Lattice constant c, by material and method

Ca2CuO2Cl2 (I4/mmm)
- calculated, rev-vdW-DF2: 14.96 Å
- calculated, r²SCAN: 15.2 Å
- calculated, LDA: 14.5 Å
- calculated, GGA-PBEsol: 14.88 Å
- measured: 15.041 Å (tetragonal K2NiF4-type, 300 K, diffraction)
- measured: 14.975 Å (diffraction)

β-Zr2N2S
- calculated, GGA-PBEsol: 12.71 Å
- calculated, LDA: 12.62 Å
- calculated, r²SCAN: 12.87 Å
- measured: 12.817 Å (powder, diffraction)
- measured: 12.818 Å (diffraction)

CeCu2Ge2 (I4/mmm)
- calculated, GGA-PBE: 10.21 Å
- calculated, GGA-PBEsol: 10 Å
- measured: 10.2 Å (X-ray powder diffraction)
- measured: 10.156 Å (1.5 K, neutron powder diffraction)

ScTlSe2 (R-3m)
- calculated, HSE: 23.16 Å
- calculated, r²SCAN: 23.13 Å
- calculated, GGA-PBEsol: 22.76 Å
- measured: 23.194 Å (powder)

EuFe2As2 (I4/mmm)
- calculated, GGA-PBE: 10.73 Å
- calculated, GGA-PBEsol: 10.36 Å
- measured: 12.114 Å (ThCr2Si2-type tetragonal, single crystal, powder x-ray diffraction)
- measured: 12.052 Å (tetragonal ThCr2Si2 type, powder, 300 K, x-ray diffraction)
- measured: 12.136 Å (295 K, powder X-ray diffraction)

defect chalcopyrite MnGa2Se4
- calculated, HSE: 10.85 Å
- calculated, GGA-PBEsol: 10.81 Å
- calculated, r²SCAN: 10.85 Å
- measured: 10.761 Å (defect chalcopyrite)
- measured: 10.76 Å (diffraction)

YbRh6P4 (P3)
- calculated, r²SCAN: 3.695 Å
- measured: 3.673 Å (single crystal, single-crystal X-ray diffraction)

CaAl2Ge2 (P-3m1)
- calculated, GGA-PBEsol: 7.042 Å
- calculated, r²SCAN: 7.148 Å
- calculated, GGA-PBE: 7.16 Å
- measured: 7.173 Å (powder, X-ray diffraction)

Eu3B2O6 (R-3c)
- calculated, GGA-PBEsol: 12.25 Å
- measured: 12.542 Å (powder XRD)

CeCoIn5 (P4/mmm)
- calculated, PBE0: 7.542 Å
- calculated, LDA: 7.342 Å
- calculated, optB86b-vdW: 7.492 Å
- calculated, HSE: 7.54 Å
- calculated, rVV10: 7.623 Å
- calculated, GGA-PBEsol: 7.422 Å
- calculated, GGA-PBE: 7.562 Å
- calculated, r²SCAN: 7.492 Å
- measured: 7.54 Å (diffraction)
- measured: 7.56 Å (powder X-ray diffraction)
- measured: 7.551 Å (time-of-flight neutron powder diffraction)
- measured: 7.551 Å (tetragonal)

YSF (P4/nmm)
- calculated, HSE: 5.986 Å
- measured: 6.8 Å (α (PbFCl type), X-ray powder diffraction)

layered perovskite K2MnF4
- calculated, GGA-PBEsol: 13.11 Å
- calculated, GGA-PBE: 13.36 Å
- calculated, r²SCAN: 13.2 Å
- measured: 13.259 Å (tetragonal)
- measured: 13.272 Å (K2NiF4 type)
- measured: 13.2 Å (K2NiF4 type, tetragonal, X-ray powder diffraction)

BaPtSb (P-6m2)
- calculated, GGA-PBEsol: 4.883 Å
- calculated, r²SCAN: 4.956 Å
- calculated, GGA-PBE: 4.946 Å
- measured: 4.884 Å

YbHg3 (P63/mmc)
- calculated, r²SCAN: 5.015 Å
- measured: 5.021 Å (Ni3Sn type)

MgB2SnO6 (R-3)
- calculated, GGA-PBEsol: 14.9 Å
- calculated, GGA-PBE: 15.15 Å
- calculated, r²SCAN: 14.91 Å
- measured: 14.93 Å (diffraction)

Sb (P63/mmc)
- calculated, PBE+D3(BJ): 5.201 Å
- calculated, GGA-PBE: 5.31 Å
- calculated, r²SCAN: 4.043 Å
- calculated, GGA-PBEsol: 5.203 Å
- measured: 5.23 Å (diffraction)